First-principles data

We ran r2SCAN+rVV10 on TbTlS2 (R-3m) (remark: 4f moments left out) and found that its net moment is 0.00 μB per atom.

When MnZnTe2 (P4/nmm) is calculated with r2SCAN+rVV10, the density is 5.55 g/cm³, the energy above competing phases is 72 meV/atom and the cohesive energy is 3.02 eV/atom.

In experiments on KAuSe (Cmcm), the volume is 29.27 Å³/atom (diffraction). We ran r2SCAN+rVV10 on KAuSe (Cmcm) and found that its volume is 28.6 Å³ per atom.

When AuEu3O6 (P-1) is calculated with DFT-r2SCAN, the energy to give off O2 is 1.56 eV per molecule and the mass that the first step gives off as O2 is 3.2 %.

When CuNaSe (P4/nmm) is calculated with HSEsol, the net moment is 0.00 μB per atom.

We ran r2SCAN+rVV10 on HfTeSe (Cm) and found that its density is 7.47 g/cm³, its energy above competing phases is 12 meV/atom and its cohesive energy is 5.22 eV/atom.

Experiment gives CuYSe2 (trigonal, P-3) a density of 5.57 g/cm³ (X-ray). We ran r2SCAN+rVV10 on CuYSe2 (P2_1/c) and found that its density is 6.19 g/cm³, its energy above competing phases is -5 meV/atom and its cohesive energy is 4.90 eV/atom.

When CaCl2 (Pnnm) is measured, the band gap is 10.5 eV (single crystal, XPS and quantum yield). We ran DD-RSH-CAM on hydrophilite (CaCl2) and found that its calculated band gap is 9.21 eV.

Experimentally, BI3 (P63/m) has a volume of 38.48 Å³/atom (diffraction). We ran HSE06+D3 on BI3 (P6_3/m) and found that its volume is 36.3 Å³ per atom.

We ran r2SCAN+rVV10 on TlAsSe2 (R-3m) and found that its energy of formation is -0.24 eV per atom.

We ran DFT-r2SCAN on W2GdLiO8 (I-4) and found that its calculated least direct gap is 4.35 eV.

Measurements on BaSnS3 (monoclinic) find a density of 4.14 g/cm³ (experimental). We ran r2SCAN+rVV10 on BaSnS3 (C2221) and found that its density is 4.09 g/cm³ and its cohesive energy is 4.29 eV/atom.

We ran DFT-r2SCAN on CaLuRh2In2 (P21/m) and found that its energy of formation is -0.72 eV per atom.

Experimentally, BaTa2O6 (orthorhombic) has a band gap of 4.1 eV. When BaTa2O6 (P-31m) is calculated with DFT-r2SCAN, the calculated band gap is 4.86 eV.

When CuAsF5 (P21) is calculated with constrained RPA (on PBEsol's bands without spin), the repulsion U in the frontier d bands by constrained RPA is 3.9 eV, the ratio U/W of the frontier d bands by constrained RPA is 3.06 and the ratio of the cost of moving an electron between two ions to its orbitals' spread by hopping is 2.91.

We ran DFT-r2SCAN on Y2Pt2In (Cmmm) (no spin) and found that its calculated band gap is 0.00 eV.

When double perovskite InNaCs2Br6 is calculated with G0W0@r2SCAN, before the exciton, the calculated band gap by G0W0, before the exciton is 4.49 eV.

When Ni14Lu2As3 (R3m) is calculated with DFT-r2SCAN, the net moment is 0.00 μB per atom.

When GeH3Cl (Cmc2_1) is calculated with r2SCAN+rVV10, the energy of formation is -0.24 eV per atom.

When K2NiCl6 (R-3m) is calculated with r2SCAN+rVV10, the energy of formation is -1.45 eV per atom.

We ran r2SCAN+rVV10 on Ni2Te (P4/nmm) and found that its density is 9.32 g/cm³, its energy above competing phases is 95 meV/atom, its cohesive energy is 4.15 eV/atom and its states at Fermi level is 0.75 per eV per atom.

We ran r2SCAN+rVV10 on ThCoGeH2 (P-6m2) and found that its volume is 12.7 Å³ per atom.

When CuMnC2O6 (P-1) (start: HSE06) is calculated with G0W0@HSE06, the band gap by G0W0 from HSE06 is 4.31 eV, the least direct gap within one spin by G0W0 from HSE06 is 4.37 eV, the splitting of the conduction edge between the spins by G0W0 from HSE06 is 2.41 eV and the splitting of the valence edge between the spins by G0W0 from HSE06 is 1.15 eV.

We ran DFT-PBEsol on PdSmKO3 (C2/m) and found that its PBEsol gap of the bands other than f, at the valence in the Hubbard-I limit is 0.5 eV.

We ran DFT-r2SCAN on ZnCa3N4 (P4/mmm) and found that its largest atomic moment is 0.25 μB, its magnetisation is 0.00 T, its size of the spin polarisation at Fermi level is 0.0 % and its lead of parallel spins over the best other order is -45 meV per magnetic atom.

When ordered Na0.75Li0.25O (P-6m2) is calculated with DFT-r2SCAN, the volume is 11.3 Å³ per atom.

When Rh3Ru4Sc8 (Pm-3m) is calculated with DFT-r2SCAN, the net moment is 0.00 μB per atom.

When Mn2CoF6 (P-1) is calculated with r2SCAN+U, the largest atomic moment is 4.24 μB, the magnetisation is 0.72 T and the lead of parallel spins over the best other order is -18 meV per magnetic atom.

We ran r2SCAN+U on Cr3NF5 (P1) (remark: the magnetic order is undecided) and found that its net moment is 0.00 μB per atom.

We ran DFT-HSE06 on PbAg2BaS4 (I222) and found that its energy of formation is -0.74 eV per atom.

When ordered FrI0.5Br2.5 (R-3m) is calculated with r2SCAN+rVV10, the density is 5.25 g/cm³ and the energy above competing phases is -3 meV/atom.

We ran r2SCAN+rVV10 on NiSe3I2 (P-1) and found that its net moment is 0.00 μB per atom.